First-principles data

* NiGeS (space group Pbca): Boltzmann equation in r²SCAN+rVV10 r2SCAN BTE coherent share of κ_lat at 300 K 1.00 %, ⟨Γ/ω⟩ (phonon BTE, r2SCAN, 300 K) 0.40 %
* ZnWN2 (space group P63/mmc): Boltzmann equation in r²SCAN r2SCAN BTE coherent share of κ_lat at 300 K 1.02 %, max-to-min anisotropy ratio of the phonon thermal conductivity at 300 K from r²SCAN BTE calculations 3.22, minimum principal component of κph(300 K) from the BTE at the r²SCAN level 6.91 W m-1 K-1, ⟨Γ/ω⟩ (phonon BTE, r2SCAN, 300 K) 1.24 %, orientation-averaged phonon thermal conductivity at 300 K from r²SCAN Boltzmann transport calculations 17.16 W m-1 K-1
* sodium gold phosphide Na2AuP (space group C2/c): Boltzmann equation in r²SCAN r2SCAN BTE coherent share of κ_lat at 300 K 7.00 %, max-to-min anisotropy ratio of the phonon thermal conductivity at 300 K from r²SCAN BTE calculations 2.00, minimum principal component of κph(300 K) from the BTE at the r²SCAN level 1.34 W m-1 K-1, ⟨Γ/ω⟩ (phonon BTE, r2SCAN, 300 K) 4.10 %, orientation-averaged phonon thermal conductivity at 300 K from r²SCAN Boltzmann transport calculations 1.90 W m-1 K-1
* antiperovskite Ca3BiN (space group Pm-3m): Boltzmann equation in r²SCAN r2SCAN BTE coherent share of κ_lat at 300 K 5.35 %, max-to-min anisotropy ratio of the phonon thermal conductivity at 300 K from r²SCAN BTE calculations 1.00, minimum principal component of κph(300 K) from the BTE at the r²SCAN level 5.12 W m-1 K-1, ⟨Γ/ω⟩ (phonon BTE, r2SCAN, 300 K) 2.07 %, orientation-averaged phonon thermal conductivity at 300 K from r²SCAN Boltzmann transport calculations 5.12 W m-1 K-1
* half-Heusler ZrNiSn (space group F-43m): Boltzmann equation in r²SCAN r2SCAN BTE coherent share of κ_lat at 300 K 1.00 %, max-to-min anisotropy ratio of the phonon thermal conductivity at 300 K from r²SCAN BTE calculations 1.00, minimum principal component of κph(300 K) from the BTE at the r²SCAN level 17.89 W m-1 K-1, ⟨Γ/ω⟩ (phonon BTE, r2SCAN, 300 K) 0.50 %, κl,avg at T = 300 K (r²SCAN) 17.89 W m-1 K-1; vs measured: thermal conductivity 8.8 W/(m K) (300 K)
* Al2ZnSiN4 (space group P21): Boltzmann equation in r²SCAN r2SCAN BTE coherent share of κ_lat at 300 K 0.76 %, max-to-min anisotropy ratio of the phonon thermal conductivity at 300 K from r²SCAN BTE calculations 1.38, minimum principal component of κph(300 K) from the BTE at the r²SCAN level 46.74 W m-1 K-1, ⟨Γ/ω⟩ (phonon BTE, r2SCAN, 300 K) 0.42 %, orientation-averaged phonon thermal conductivity at 300 K from r²SCAN Boltzmann transport calculations 56.60 W m-1 K-1, r²SCAN κl,avg at T = 300 K and grain size d = 20 nm 6.7 W m-1 K-1
* Ga11O15N (space group P1): Boltzmann equation in r²SCAN r2SCAN BTE coherent share of κ_lat at 300 K 4.61 %, ratio of the largest to the smallest principal lattice thermal conductivity at 300 K calculated with r2SCAN 1.2, minimum over directions of the r2SCAN lattice thermal conductivity (LTC) at 300 K 11.77 W m-1 K-1, mean relative phonon linewidth at 300 K (r2SCAN) 1.7 %, orientation-averaged phonon thermal conductivity at 300 K from r²SCAN Boltzmann transport calculations 12.95 W m-1 K-1
* Al2MgSiN4 (space group P21): Boltzmann equation in r²SCAN+rVV10 r2SCAN BTE coherent share of κ_lat at 300 K 0.75 %, max-to-min anisotropy ratio of the phonon thermal conductivity at 300 K from r²SCAN BTE calculations 1.24, κ_lat along the lowest-conductivity axis (T = 300 K, r2SCAN+rVV10) 84.2 W m-1 K-1, ⟨Γ/ω⟩ (phonon BTE, r2SCAN, 300 K) 0.28 %, orientation-averaged phonon thermal conductivity at 300 K from r²SCAN Boltzmann transport calculations 96.40 W m-1 K-1
* InSiAs (space group Imm2): Boltzmann equation in r²SCAN+rVV10 r2SCAN BTE coherent share of κ_lat at 300 K 0.23 %, max-to-min anisotropy ratio of the phonon thermal conductivity at 300 K from r²SCAN BTE calculations 1.55, minimum principal component of κph(300 K) from the BTE at the r²SCAN level 14.40 W m-1 K-1, mean phonon Γ/ω (r2SCAN+vdW, 300 K) 0.6 %, orientation-averaged phonon thermal conductivity at 300 K from r²SCAN Boltzmann transport calculations 17.94 W m-1 K-1
* gadolinium lutetium oxide GdLuO3 (space group C2): Boltzmann equation in r²SCAN r2SCAN BTE coherent share of κ_lat at 300 K 6.67 %, ⟨Γ/ω⟩ (phonon BTE, r2SCAN, 300 K) 1.57 %
* magnesium lead arsenide Mg2PbAs2 (space group Pnma): Boltzmann equation in r²SCAN+rVV10 r2SCAN BTE coherent share of κ_lat at 300 K 8.00 %, max-to-min anisotropy ratio of the phonon thermal conductivity at 300 K from r²SCAN BTE calculations 2.32, minimum principal component of κph(300 K) from the BTE at the r²SCAN level 1.09 W m-1 K-1, ⟨Γ/ω⟩ (phonon BTE, r2SCAN, 300 K) 2.50 %, r²SCAN+rVV10 κl,avg at T = 300 K 1.65 W m-1 K-1
* digallium pentatelluride (space group I4/m): Boltzmann equation in r²SCAN+rVV10 r2SCAN BTE coherent share of κ_lat at 300 K 1.52 %, max-to-min anisotropy ratio of the phonon thermal conductivity at 300 K from r²SCAN BTE calculations 1.68, minimum principal component of κph(300 K) from the BTE at the r²SCAN level 2.54 W m-1 K-1, ⟨Γ/ω⟩ (phonon BTE, r2SCAN, 300 K) 1.16 %, r²SCAN+rVV10 κl,avg at T = 300 K 3.1 W m-1 K-1
* BeGeSb2 (space group I-42d): Boltzmann equation in r²SCAN+rVV10 r2SCAN BTE coherent share of κ_lat at 300 K 0.25 %, max-to-min anisotropy ratio of the phonon thermal conductivity at 300 K from r²SCAN BTE calculations 1.06, minimum principal component of κph(300 K) from the BTE at the r²SCAN level 35.83 W m-1 K-1, ⟨Γ/ω⟩ (phonon BTE, r2SCAN, 300 K) 0.36 %, orientation-averaged phonon thermal conductivity at 300 K from r²SCAN Boltzmann transport calculations 37.37 W m-1 K-1
* K5Na2LiSi8 (space group P212121): Boltzmann equation in r²SCAN r2SCAN BTE coherent share of κ_lat at 300 K 58.00 %, max-to-min anisotropy ratio of the phonon thermal conductivity at 300 K from r²SCAN BTE calculations 1.14, minimum principal component of κph(300 K) from the BTE at the r²SCAN level 0.47 W m-1 K-1, ⟨Γ/ω⟩ (phonon BTE, r2SCAN, 300 K) 5.20 %, κl,avg at T = 300 K (r²SCAN) 0.50 W m-1 K-1
* Ta4Ir4Rb3CsO24 (space group Pmm2), temperature: 300: Boltzmann equation in r²SCAN r2SCAN BTE coherent share of κ_lat at 300 K 25.85 %
* ZnCu2GeTeS3 (space group Cm): Boltzmann equation in r²SCAN r2SCAN BTE coherent share of κ_lat at 300 K 1.76 %, max-to-min anisotropy ratio of the phonon thermal conductivity at 300 K from r²SCAN BTE calculations 1.25, minimum principal component of κph(300 K) from the BTE at the r²SCAN level 5.82 W m-1 K-1, ⟨Γ/ω⟩ (phonon BTE, r2SCAN, 300 K) 2.70 %, orientation-averaged phonon thermal conductivity at 300 K from r²SCAN Boltzmann transport calculations 6.49 W m-1 K-1
* Sn2PbGeTe4 (space group Pm): Boltzmann equation in r²SCAN+rVV10 r2SCAN BTE coherent share of κ_lat at 300 K 7.38 %, max-to-min anisotropy ratio of the phonon thermal conductivity at 300 K from r²SCAN BTE calculations 4.10, minimum principal component of κph(300 K) from the BTE at the r²SCAN level 0.39 W m-1 K-1, ⟨Γ/ω⟩ (phonon BTE, r2SCAN, 300 K) 2.39 %, orientation-averaged phonon thermal conductivity at 300 K from r²SCAN Boltzmann transport calculations 1.01 W m-1 K-1
* SnHg2Ag3CsAs4Se12 (space group P-42c): Boltzmann equation in r²SCAN+rVV10 r2SCAN BTE coherent share of κ_lat at 300 K 52.00 %, ⟨Γ/ω⟩ (phonon BTE, r2SCAN, 300 K) 4.70 %
* AlZnBS4 (space group I-4): Boltzmann equation in r²SCAN r2SCAN BTE coherent share of κ_lat at 300 K 0.63 %, max-to-min anisotropy ratio of the phonon thermal conductivity at 300 K from r²SCAN BTE calculations 1.23, minimum principal component of κph(300 K) from the BTE at the r²SCAN level 13.29 W m-1 K-1, ⟨Γ/ω⟩ (phonon BTE, r2SCAN, 300 K) 1.03 %, orientation-averaged phonon thermal conductivity at 300 K from r²SCAN Boltzmann transport calculations 14.32 W m-1 K-1, r²SCAN κl,avg at T = 300 K and grain size d = 20 nm 2.5 W m-1 K-1
* Cu2SiO3 (space group Cmc21): Boltzmann equation in r²SCAN r2SCAN BTE coherent share of κ_lat at 300 K 9.65 %, ratio of the largest to the smallest principal lattice thermal conductivity at 300 K calculated with r2SCAN 1.7, minimum over directions of the r2SCAN lattice thermal conductivity (LTC) at 300 K 2.84 W m-1 K-1, mean relative phonon linewidth at 300 K (r2SCAN) 2.8 %, orientation-averaged phonon thermal conductivity at 300 K from r²SCAN Boltzmann transport calculations 3.68 W m-1 K-1
* Hf2O(PO4)2 (space group Cmce): Boltzmann equation in r²SCAN r2SCAN BTE coherent share of κ_lat at 300 K 6.00 %, max-to-min anisotropy ratio of the phonon thermal conductivity at 300 K from r²SCAN BTE calculations 1.51, minimum over directions of the r2SCAN lattice thermal conductivity (LTC) at 300 K 5.10 W m-1 K-1, ⟨Γ/ω⟩ (phonon BTE, r2SCAN, 300 K) 1.70 %, orientation-averaged phonon thermal conductivity at 300 K from r²SCAN Boltzmann transport calculations 5.99 W m-1 K-1
* GeRe2O6 (space group Pbcn): Boltzmann equation in r²SCAN r2SCAN BTE coherent share of κ_lat at 300 K 1.00 %, ⟨Γ/ω⟩ (phonon BTE, r2SCAN, 300 K) 0.60 %
* mercury zinc beryllium telluride HgZn2Be7Te10 (space group C2): Boltzmann equation in r²SCAN+rVV10 r2SCAN BTE coherent share of κ_lat at 300 K 1.97 %, r2SCAN+rVV10 anisotropy ratio (max/min) of the lattice thermal conductivity at 300 K 1.1, κ_lat along the lowest-conductivity axis (T = 300 K, r2SCAN+rVV10) 6.72 W m-1 K-1, mean phonon Γ/ω (r2SCAN+vdW, 300 K) 0.7 %, orientation-averaged phonon thermal conductivity at 300 K from r²SCAN Boltzmann transport calculations 7.12 W m-1 K-1
* zinc beryllium sulfide ZnBe2S3 (space group Fdd2): Boltzmann equation in r²SCAN r2SCAN BTE coherent share of κ_lat at 300 K 1.50 %, ⟨Γ/ω⟩ (phonon BTE, r2SCAN, 300 K) 0.58 %, κl,avg at T = 300 K (r²SCAN) 19.8 W m-1 K-1